Simulation summary

WP2 in C2/m, Sb substituting for P (6-fold site), 1 in 24
functional: HISS
DOS near E_F (about ±0.4 eV): 0.202 states/eV per atom

(100)-oriented MgHg2Se3 surface in Imm2, #44, film thickness 10.8 Å
functional: LDA
CBM depth below vacuum: 4.78 eV

V2NAs in P63/mmc, #194
functional: PET-OMat-S (machine-learned potential)
V/N: 11.8 A^3/atom

CsLiCdSe2 in I-4m2, #119
functional: r²SCAN
shear modulus (VRH average): 14.91 GPa
E_VRH: 37.17 GPa
elastic constant C11: 54.83 GPa
elastic constant C12: 9.83 GPa
elastic constant C13: 14.16 GPa
elastic constant C33: 36.30 GPa

wurtzite-derived Mg2PN3, gold substituting for phosphorus (Au_P), 25% Au doping
functional: GGA-PBEsol
total spin moment per cell: 1.999 μB
largest single-site spin moment (m_max): 0.469 μB

chalcopyrite copper gallium ditelluride, antimony substituting for gallium (Sb_Ga), 1 out of 10
functional: r²SCAN+rVV10
ΔE_sub: 2.00 eV

(001)-oriented Ti2Te surface in I4/mmm, #139, film thickness 13.1 Å
functional: r²SCAN+SOC
remark: doubtful: it includes the strain energy of another functional's geometry
surface energy: 2.36 J m⁻²

RhGe4 in P3121, #152, indium substituting for germanium (In_Ge) (site 1 of 3), 1 out of 24
functional: r²SCAN+SOC
remark: doubtful: it includes the strain energy of another functional's geometry
ΔE_sub: 0.06 eV

CoPt3 in I4/mmm, #139
functional: MACE-MPA-0 (machine-learned potential)
V/N: 14.7 A^3/atom
experiment: CoPt3 (Pm-3m): volume 14.06 Å³/atom (diffraction)

Sr2Pt3Ga4Sn in P-4m2, #115, calcium substituting for strontium (Ca_Sr), 1 out of 8
functional: HSE
ΔE_sub: 0.03 eV

ordered Hf0.5Ti0.5I3 in P-31m, #162
functional: r²SCAN
remark: doubtful: the cells may differ in a second way, such as a distortion that only some of them made, so their differences needn't come from the stated change
DOS near E_F (about ±0.4 eV): 0.431 states/eV per atom
spin polarization around the Fermi energy: 63.22 %
largest single-site spin moment (m_max): 1.039 μB

NbMo11Al4 in Amm2, #38, cadmium substituting for aluminum (Cd_Al) (next to 11 Mo and 1 Nb), 1 out of 8
functional: r²SCAN
ΔE_sub: 2.39 eV

(11-20)-oriented GaAl3BAs5 surface in R3m, #160, film thickness 5.8 Å
functional: r²SCAN+D4
CBM depth below vacuum: 4.74 eV

Sr2SnO4 in P42/ncm, Pt substituting for Sn, 1 in 4
functional: GGA-PBEsol
ΔE_sub: 3.61 eV

isoferroplatinum (FePt3), scandium substituting for platinum (Sc_Pt), 4.17% Sc doping
functional: GGA-PBEsol
remark: not the ground state
DOS near E_F (about ±0.4 eV): 1.021 states/eV per atom
spin polarization around the Fermi energy: -43.12 %
total spin moment per cell: 32.31 μB
largest single-site spin moment (m_max): 3.227 μB

(001)-oriented Ti5VRh6 surface in Immm, #71, film thickness 12.1 Å
functional: HSE
remark: doubtful: it includes the strain energy of another functional's geometry
surface energy: 2.33 J m⁻²

NbRuCo, (11-20)-oriented film, t ≈ 8 Å, outermost Co atoms replaced with Al
functional: HSE
DOS near E_F (about ±0.2 eV): 0.438 states/eV per atom

zircon gadolinium orthovanadate
functional: B3LYP
calculated largest eigenvalue gap in the neighborhood of the Fermi level: 4.765 eV
calculated energy separation between the highest filled and lowest empty states: 4.765 eV
largest single-site spin moment (m_max): 6.942 μB

RuIrCo in I4mm, #107, palladium substituting for ruthenium (Pd_Ru), 1 out of 9
functional: r²SCAN
a: 2.679 Å
lattice constant c: 10.87 Å
mean dopant-site bond length (CN = 12): 2.682 Å
per-atom volume change ΔV/V_0: 0.616 %

(110)-oriented Cu8Sb surface in I4/mmm, #139, film thickness 11.0 Å
functional: GGA-PBEsol
E_vac − E_F: 4.69 eV

ordered Sn0.375Si0.125Ge0.5 in Amm2, #38, neutral germanium on the tin site (Ge_Sn) (next to 2 Ge and 2 Sn), 32-site supercell, all Δμ = 0 relative to the elemental phases
functional: GGA-PBEsol
E_form: -0.20 eV

K2P2O5F2 in C2/c, Na substituting for K, 1 in 8
functional: HSE
ΔE_sub: 0.40 eV

MgCo4Ga3 in R-3m
functional: LDA
calculated band gap E_g: 0.00 eV

cesium strontium bromide (CsSrBr3) in R3c, #161, (11-20)-oriented surface, film thickness 8.4 Å
functional: HSEsol
CBM depth below vacuum: 2.00 eV